Formula, Symmetry, System, Method, Remark, Result, experimental value
trigonal Zn₇CdS₇Se, No. 156, -, DFT (r2SCAN), -, lattice parameter along the a axis 3.859 Å; lattice parameter c 25.52 Å; density 4.405 g/cm3; average distance from each atom to its closest neighbor 2.354 Å, -
orthorhombic Al₂SSe₂, No. 44, -, DFT (r2SCAN), -, lattice parameter along the a axis 3.831 Å; cell parameter along the b axis 11.41 Å; lattice parameter c 5.577 Å; density 3.324 g/cm3; average distance from each atom to its closest neighbor 2.282 Å; average bond length from Se to its 3 closest atoms 2.431 Å, -
tetragonal YSi₂, -, under biaxial strain of -1.5% in the (110) plane, DFT (r2SCAN), -, lattice parameter along the a axis 3.971 Å; lattice parameter c 14.33 Å; density 4.264 g/cm3; average distance from each atom to its closest neighbor 2.556 Å; min. Y–1NN distance 3.013 Å; d_max from Y to its first coordination shell 3.114 Å, "unstrained YSi2 (alpha-ThSi2 type, I41/amd): a = 4.04, c = 13.42 Å; unstrained YSi2 (tetragonal, I41/amd): density = 4.39 g/cm³ (theoretical density)"
trigonal ZrHfSe₃Te, No. 156, uniaxial strain ∥ [1-100]: -0.75%, r2SCAN+D3(BJ), -, lattice parameter along the a axis 3.792 Å; lattice parameter c 12.75 Å; density 6.603 g/cm3; average distance from each atom to its closest neighbor 2.706 Å; min. Se–1NN distance 2.662 Å; d_max from Se to its first coordination shell 2.682 Å, -
orthorhombic SnGe₈Pb₃, No. 25, under an applied pressure of 1 GPa, DFT (PBEsol), -, lattice parameter along the a axis 4.176 Å; cell parameter along the b axis 4.271 Å; lattice parameter c 18.49 Å; density 6.652 g/cm3; average distance from each atom to its closest neighbor 2.562 Å; min. Ge–1NN distance 2.491 Å, -
orthorhombic Sn₃SiGe₄, No. 25, -, DFT (r2SCAN), -, lattice parameter along the a axis 4.206 Å; cell parameter along the b axis 4.240 Å; lattice parameter c 12.04 Å; density 5.217 g/cm3; average distance from each atom to its closest neighbor 2.557 Å; min. Si–1NN distance 2.481 Å, -
monoclinic AgGeSeS₂, No. 12, -, rVV10, -, "lattice parameter along the a axis 13.29 Å; cell parameter along the b axis 3.640 Å; lattice parameter c 9.852 Å; density 4.515 g/cm3; average distance from each atom to its closest neighbor 2.355 Å; ∠(a, c) of the conventional cell 92.98 degrees", -
monoclinic SnAg₂BaS₂Se₂, No. 5, -, DFT (PBEsol), -, "lattice parameter along the a axis 10.67 Å; cell parameter along the b axis 7.240 Å; lattice parameter c 6.917 Å; density 5.604 g/cm3; average distance from each atom to its closest neighbor 2.560 Å; ∠(a, c) of the conventional cell 129.7 degrees", -
monoclinic PdPtSe₄, No. 12, -, r2SCAN+D3(BJ), -, "lattice parameter along the a axis 11.90 Å; cell parameter along the b axis 3.744 Å; lattice parameter c 6.484 Å; density 8.456 g/cm3; average distance from each atom to its closest neighbor 2.512 Å; ∠(a, c) of the conventional cell 123.0 degrees", -
trigonal Ga₂Au₂ScCa, No. 164, under an applied pressure of 2 GPa, DFT (r2SCAN), -, lattice parameter along the a axis 4.451 Å; lattice parameter c 6.851 Å; density 8.734 g/cm3; average distance from each atom to its closest neighbor 2.744 Å; min. Sc–1NN distance 2.947 Å; d_max from Sc to its first coordination shell 2.957 Å, -
CaMg2La, Fm-3m, -, DFT (r2SCAN), -, lattice parameter along the a axis 7.952 Å; density 3.006 g/cm3; average distance from each atom to its closest neighbor 3.443 Å, -
cubic MoMgSrBaO₆, No. 216, under an applied pressure of 20 GPa, DFT (r2SCAN), -, lattice parameter along the a axis 7.712 Å; density 6.390 g/cm3; average distance from each atom to its closest neighbor 2.061 Å; min. Mo–1NN distance 1.883 Å; d_max from Mo to its first coordination shell 1.883 Å; change in cell volume -10.50 %, -
half-Heusler NiScSb, -, -, DFT (r2SCAN), -, lattice parameter along the a axis 6.084 Å; density 6.649 g/cm3; average distance from each atom to its closest neighbor 2.634 Å; average bond length from Ni to its 8 closest atoms 2.634 Å, a = 6.07 Å (X-ray diffraction)
rhombohedral Sc₂GeSe, No. 166, -, DFT (PBEsol), -, lattice parameter along the a axis 3.816 Å; lattice parameter c 19.08 Å; density 4.999 g/cm3; average distance from each atom to its closest neighbor 2.700 Å, -
monoclinic Cd₂Pb₂S₃Te, No. 8, -, hybrid DFT (HSE06), -, "lattice parameter along the a axis 13.61 Å; cell parameter along the b axis 4.038 Å; lattice parameter c 7.695 Å; density 6.813 g/cm3; average distance from each atom to its closest neighbor 2.720 Å; ∠(a, c) of the conventional cell 95.90 degrees", -
monoclinic ZrMgLi₂Se₄, No. 10, -, DFT (r2SCAN), -, "lattice parameter along the a axis 6.684 Å; cell parameter along the b axis 3.869 Å; lattice parameter c 6.759 Å; density 4.471 g/cm3; average distance from each atom to its closest neighbor 2.710 Å; ∠(a, c) of the conventional cell 108.9 degrees", -
Na3As-type Li₃P, -, under an applied pressure of 12 GPa, DFT (r2SCAN), -, lattice parameter along the a axis 3.969 Å; lattice parameter c 6.998 Å; density 1.802 g/cm3; min. P–1NN distance 2.292 Å; d_max from P to its first coordination shell 2.560 Å; change in cell volume -17.73 %, "Li3P (Na3As type, P63/mmc) at ambient pressure: a = 4.273, c = 7.595 Å, density = 1.43 g/cm³ (298 K)"
trigonal MgCO₃, No. 150, uniaxial strain ∥ [0001]: +1%, DFT (r2SCAN), -, lattice parameter along the a axis 4.609 Å; lattice parameter c 7.691 Å; density 2.969 g/cm3; average distance from each atom to its closest neighbor 1.453 Å; min. Mg–1NN distance 2.094 Å; d_max from Mg to its first coordination shell 2.133 Å, "unstrained MgCO3 (trigonal, R-3c): density = 2958 kg/m³ (298 K)"
RuCoAl, Cmcm, -, DFT (r2SCAN), -, lattice parameter along the a axis 4.218 Å; cell parameter along the b axis 8.695 Å; lattice parameter c 4.223 Å; density 8.020 g/cm3; average distance from each atom to its closest neighbor 2.472 Å, -
orthorhombic TiCo₅, No. 38, -, DFT (r2SCAN), doubtful, lattice parameter along the a axis 4.042 Å; cell parameter along the b axis 7.627 Å; lattice parameter c 4.411 Å; density 8.366 g/cm3; average distance from each atom to its closest neighbor 2.476 Å; average bond length from Ti to its 12 closest atoms 2.553 Å, -
K2CaIBr3, Cm, +3% uniaxial strain along [010], DFT (r2SCAN), -, lattice parameter along the a axis 13.64 Å; cell parameter along the b axis 4.476 Å; lattice parameter c 9.296 Å; density 3.234 g/cm3; average distance from each atom to its closest neighbor 3.062 Å; min. I–1NN distance 3.104 Å, -
orthorhombic Nb₄AsP₃, No. 25, under biaxial strain of -4.5% in the (001) plane, DFT (r2SCAN), -, lattice parameter along the a axis 3.209 Å; cell parameter along the b axis 3.225 Å; lattice parameter c 12.09 Å; density 7.158 g/cm3; average distance from each atom to its closest neighbor 2.505 Å; min. P–1NN distance 2.493 Å, -
rhombohedral Ga₂In₃P₃Sb₂, No. 160, uniaxial strain ∥ [1-100]: +1%, DFT (r2SCAN), -, lattice parameter along the a axis 4.254 Å; lattice parameter c 52.34 Å; density 5.015 g/cm3; average distance from each atom to its closest neighbor 2.532 Å; min. P–1NN distance 2.368 Å; d_max from P to its first coordination shell 2.585 Å, -
cubic Ag₃AsSe₄, No. 215, -, DFT (r2SCAN), -, lattice parameter along the a axis 5.938 Å; density 5.666 g/cm3; average distance from each atom to its closest neighbor 2.485 Å; min. As–1NN distance 2.394 Å; d_max from As to its first coordination shell 2.394 Å, -